r²SCAN run on RbNaPb2O3 (#155) finished: computed minimum direct energy gap = 2.63 eV
GGA-PBEsol run on NaPF6 (#182) finished: computed minimum direct energy gap = 7.42 eV
HSE run on PbInBr3 (#161) finished: computed minimum direct energy gap = 3.22 eV
r²SCAN run on SrGa2AsH2 (Cm) finished: computed minimum direct energy gap = 1.06 eV
HSE run on Cd2GeSiAs4 (#82) finished: computed minimum direct energy gap = 1.01 eV
HSE run on BaCdSbH (#164) finished: computed minimum direct energy gap = 1.37 eV
HSE run on Cu3AuTiSe4 (P-43m) finished: computed minimum direct energy gap = 1.96 eV
HSE run on Rb2CrSe2 (#71) finished: computed minimum direct energy gap = 2.69 eV
HSE run on TlAcSe2 (#141) finished: computed minimum direct energy gap = 2.23 eV
r2SCAN+rVV10 run on Rb2SCl6 (Fm-3m) finished: computed minimum direct energy gap = 2.45 eV
HSE run on Rb2WMo2O10 (#19) finished: computed minimum direct energy gap = 4.58 eV
HSE run on Nb2O5 (C2) finished: computed minimum direct energy gap = 3.90 eV; vs measured: Nb2O5 (orthorhombic T-phase, Pbam): band gap = 3.42 eV (powder, UV-vis spectroscopy)